Calculated properties

Formula  Space group  Case  measured  Functional  Remark  Result
TlNaCu₂Se₂  P3̄m1  -  -  B3PW91  -  calculated E_gap 1.26 eV
CoNiCuAl₂  P3m1  +3% shear deformation between [0001] and [11̄00]  -  r2SCAN meta-GGA  without LO-TO splitting  maximum zone-center phonon frequency (no LO-TO splitting) 409 cm^-1
ordered SnSe₀.₆Te₀.₄  Immm  in the unit cell of Pb₅Se₃Te₂  -  PET-OMat-S (machine-learned potential)  without LO-TO splitting  maximum zone-center phonon frequency (no LO-TO splitting) 133 cm^-1
SrCaAu₂Zn₂  C2/m  -  -  HSE06 hybrid DFT  -  calculated E_gap 0.00 eV
Ag8CuNi  Cmmm  -  -  r2SCAN meta-GGA  -  B0 114 GPa
calcium metatantalate  C2/m  -  -  r2SCAN+D3(BJ)-ATM  without LO-TO splitting  maximum zone-center phonon frequency (no LO-TO splitting) 866 cm^-1
Ba₂HgP₂  I4/mmm  -  -  SOGGA  -  B0 29 GPa
Ca2AuAg  P4/mmm  -  -  HSE06 hybrid DFT  -  cell volume per atom 25.1 A^3/atom
HfZr2Se5S  Cm  -  -  r2SCAN+D3(BJ)  -  mean bond length at the Se site for 3-fold coordination 2.682 Å; mean bond length at the S site for 3-fold coordination 2.554 Å
Mn₂ZnGaGe₂  Cmcm  -  -  DFT (PBEsol)  doubtful  mixing energy relative to MnGaGe and MnZnGe in the I4/mmm structure -11.09 meV per atom
Mg₂CdZnSe₄  P4̄m2  -  -  r2SCAN meta-GGA  -  softest optical mode frequency at q = 0 (negative if unstable) 43.66 cm^-1; average lattice thermal conductivity at room temperature 7.541 W/(m·K); lattice thermal conductivity perpendicular to the c axis at room temperature 8.633 W/(m·K); lattice thermal conductivity κL along c at room temperature 5.356 W/(m·K); average lattice thermal conductivity of the isotopically pure crystal at room temperature 7.890 W/(m·K)
rutile germanium oxide  -  -  highest zone-centre phonon = 873 cm⁻¹ (rutile-type, 300 K, micro-Raman spectroscopy)  DFT-LDA  without LO-TO splitting  maximum zone-center phonon frequency (no LO-TO splitting) 841 cm^-1